Calculated properties

We ran PBEsol on CoGeV in No. 194 (-2.4% biaxial strain in the (0001) plane) (remark: without LO-TO splitting) and found that its highest Γ-point phonon frequency is 336 1/cm.
When Mg₂NY in No. 166 is calculated with PBEsol, the D(E) averaged from about 0.2 eV below to about 0.2 eV above EF is 0.515 states/eV per atom, the mean carrier speed at the Fermi energy is 2.885 10⁵ m/s, the Hill-averaged shear modulus GH is 25.90 GPa, the VRH Young's modulus is 67.44 GPa, the second-order elastic constant C11 is 143.5 GPa and the second-order elastic constant C12 is 36.49 GPa.
We ran r²SCAN on Lu2FeZnO6 in R-3 (remark: doubtful) and found that its E_form is -2.58 eV per atom.
When AsB₂P in No. 8 is calculated with r2SCAN+D3(BJ), the atomic volume is 12.5 Å³ per atom.
We ran PBEsol+DMFT on Hf₄S₆Se₄Ti in No. 156 and found that its largest local d moment surviving at long times in the paramagnet is 0.032 μ_B and its highest instantaneous on-site magnetic moment of the d electrons is 1.432 μ_B.
When Br₅GaRb₄ in No. 79 (on the lattice of K4GaBr5) is calculated with HSE06, the calculated bandgap is 4.23 eV.
When Se₅Zr in No. 63 (-2.4% uniaxial strain along [001]) is calculated with rVV10 (remark: doubtful), the lowest zone-centre optic mode frequency (negative when imaginary) is -46.06 1/cm.
We ran TM on Al₃Pd₄ in No. 71 and found that its D(E) averaged from about 0.2 eV below to about 0.2 eV above EF is 0.362 states/eV per atom.
When N₂NbY in No. 194 (+1.5% biaxial strain in the (0001) plane) is calculated with HSE06, the calculated minimum direct energy gap is 0.782 eV, the E_strained − E_unstrained is 9.329 meV per atom and the mean in-plane stress (negative in compression) is 8.086 GPa.
When Ga₂SeY₂ in No. 166 is calculated with PET-OMat-S (machine-learned potential), the atomic volume is 22.5 Å³ per atom.
We ran SevenNet-0 (machine-learned potential) on CrRh4 in I4/m and found that its Hill-averaged shear modulus GH is 37.87 GPa, its VRH Young's modulus is 107.7 GPa, its second-order elastic constant C11 is 267.1 GPa, its second-order elastic constant C12 is 202.1 GPa, its second-order elastic constant C13 is 220.4 GPa and its second-order elastic constant C33 is 236.9 GPa.
When Ca4Pd4ZnAg in C2/m is calculated with r2SCAN+SOC (remark: doubtful: it includes the strain energy of another functional's geometry), the E_form is -0.66 eV per atom.
We ran MACE-MPA-0 (machine-learned potential) on Ag₂LiRbTe₂ in No. 164 and found that its atomic volume is 28.8 Å³ per atom.
When α-beryllium monoxide is calculated with PBEsol (remark: without LO-TO splitting), the highest Γ-point phonon frequency is 871 1/cm. Experimentally, BeO (P63mc) has a highest zone-centre phonon of 1097 cm⁻¹ (bromellite, Raman).
When Ge₂NbTiY₂ in No. 115 is calculated with PBEsol (remark: without LO-TO splitting), the highest Γ-point phonon frequency is 278 1/cm.
When Br₅Na₂Ni in No. 107 is calculated with MS1, the atomic volume is 29.6 Å³ per atom.
When AgAlCd₂S₄ in No. 121 is calculated with PBEsol, the second-order elastic constant C33 is 79.17 GPa, the second-order elastic constant C44 is 26.64 GPa, the isotropic Poisson ratio (VRH) is 0.368, the longitudinal wave speed cL in a polycrystal is 4.551 km s⁻¹, the transverse elastic wave velocity in the polycrystal is 2.079 km s⁻¹ and the Debye temperature from elastic constants is 246.6 K.
When pyrochlore Lu2V2O7 in Fd-3m is calculated with r²SCAN, the D(E) averaged from about 0.4 eV below to about 0.4 eV above EF is 0.222 states/eV per atom, the near-EF spin polarization is 99.98 % and the largest local magnetic moment (spin contribution) is 0.889 μ_B. In experiments on it, the ordered moment is 0.95 μB (powder, for V, 5 K, SQUID saturation moment per V).
We ran HSE06 on AuAlSe2 in R-3m and found that its calculated minimum direct energy gap is 2.577 eV.
We ran r²SCAN on B₂Ga₅InP₈ in No. 160 (remark: doubtful: the gap is so narrow that the bands may be inverted) and found that its average electron effective mass is 0.23 mₑ.
When Al₂As₂InN in No. 8 (at 4 GPa) is calculated with r2SCAN+SOC, the atomic volume is 18.6 Å³ per atom.
We ran r2SCAN+SOC on YSc2GaN4 in Pm (remark: doubtful) and found that its average electron effective mass is 0.40 mₑ.
When Ba2OsBiO6 in R-3 is calculated with r2SCAN+rVV10 (remark: not the ground state), the calculated bandgap is 1.05 eV.
We ran SCAN on PtTe3 in P4/mmm (remark: doubtful) and found that its mean carrier speed at the Fermi energy is 10.42 10⁵ m/s.
When Ca₄Se₃Te in No. 221 is calculated with HSEsol+SOC, the calculated bandgap is 2.51 eV.
When SrAl2Te4 in I422 (-0.75% biaxial strain in the (001) plane) is calculated with r2SCAN-L, the E_strained − E_unstrained is 0.757 meV per atom and the mean in-plane stress (negative in compression) is -0.384 GPa.
When 1T-PtSe2 in P-3m1 (+1.5% uniaxial strain along [11-20], other dimensions held) is calculated with LDA (remark: doubtful: it relaxed to a cell whose proportions differ from the given one's by over 8%), the lowest zone-centre optic mode frequency (negative when imaginary) is 158.6 1/cm.
When AcCuTeO6 in P312 (+3.6% shear strain between [11-20] and [0001]) is calculated with PBEsol (remark: without LO-TO splitting), the highest Γ-point phonon frequency is 686 1/cm.
When CuSn₂ in No. 140 is calculated with r²SCAN, the calculated bandgap is 0.00 eV.
When IrMo₂Rh in No. 139 is calculated with LDA, the E_form is -0.28 eV per atom.
We ran PBEsol on cubic perovskite BaCrO3 in Pm-3m (remark: not the ground state) and found that its lowest zone-centre optic mode frequency (negative when imaginary) is -132.7 1/cm.
When YRu2B2 in I4/mmm is calculated with SevenNet-l3i5 (machine-learned potential), the lowest zone-centre optic mode frequency (negative when imaginary) is 88.98 1/cm.